We ran HSE06@PBE on GeO4Si (No. 5) and found that its theoretical band gap is 5.78 eV.
When Ti4FeIr2Cu (R-3m) is calculated with RPBE, the theoretical band gap is 0.00 eV.
Measurements on In0.5Al0.5P (zincblende random alloy, F-43m) find a smallest direct gap of 2.6 eV (film, low-temperature optical absorption). When CuPt-ordered AlInP2 (No. 160) is calculated with r²SCAN, the theoretical band gap is 1.68 eV.
We ran r²SCAN on AlGa5P6 (No. 156) and found that its theoretical band gap is 1.78 eV.
When GePt2Si (No. 26) (uniaxially strained by +1.6% along [100]) is calculated with r²SCAN, the theoretical band gap is 0.00 eV.
When Sn2TiZr (No. 31) (-1.5% equibiaxial strain in (010)) is calculated with r²SCAN, the theoretical band gap is 0.00 eV.
We ran TPSS on IrSi2Ti (No. 11) and found that its theoretical band gap is 0.00 eV.
When SiSn (No. 194) is calculated with HSE06@PBE, the theoretical band gap is 0.79 eV.
When unstrained CW (P-6m2) is measured, the band gap is 0 eV (a metal, no gap). We ran PBEsol on alpha-CW ((0001) biaxial strain, ε_∥ = +3%, ε_⊥ = 0) and found that its theoretical band gap is 0.00 eV.
As measured, InO9P3 (phase not stated) has a band gap of 5.6 eV. When InO9P3 (No. 9) is calculated with PBE0@PBE, the theoretical band gap is 7.07 eV.
We ran HSE06@PBE on GeSn5N8 (Pm) and found that its theoretical band gap is 1.18 eV.
When CTeZn3 (No. 47) is calculated with PBEsol+SOC, the theoretical band gap is 0.00 eV.
We ran PBEsol on Al2LaLuO6 (No. 225) and found that its theoretical band gap is 3.19 eV.
When CdZnTeSe (I212121) is calculated with revTPSS, the theoretical band gap is 0.92 eV.
When Ca2GaSn (Amm2) is calculated with WC, the theoretical band gap is 0.00 eV.
When a sheet of Ge2CO2 is calculated with GLLB-SC, the theoretical band gap is 3.67 eV.
In the lab, LaScO3 (Pnma) shows a band gap of 6.0 eV (onset of optical conductivity). When LaScO3 (I4/mcm) is calculated with HSE06, the theoretical band gap is 4.71 eV.
Experimentally, GaLiO2 (Pna21) has a band gap of 5.6 eV (powder, optical band gap). We ran PBEsol on alpha-GaLiO2 and found that its theoretical band gap is 3.98 eV.
In the lab, unstrained MgO (Fm-3m) shows a band gap of 7.8 eV (direct). When B4 MgO (-1% equibiaxial strain in (10-10)) is calculated with PBE, the theoretical band gap is 3.43 eV.
We ran LDA on Ge2HfSi2Zr (No. 5) and found that its theoretical band gap is 0.00 eV.
When S5SeSn3 (No. 156) (+2% strain along [11-20], no Poisson relaxation) is calculated with PBE+D3, the theoretical band gap is 0.73 eV.
We ran PBEsol on Cu2InO4Sc (No. 164) (+3% equibiaxial strain in (0001)) and found that its theoretical band gap is 0.72 eV.
When CN5Zr6 (No. 10) (uniaxially strained by +3.6% along [100]) is calculated with PBEsol, the theoretical band gap is 0.00 eV.
We ran HSE06@PBE on LuNbO4 (No. 65) (at a pressure of 1.5 GPa) and found that its theoretical band gap is 4.34 eV.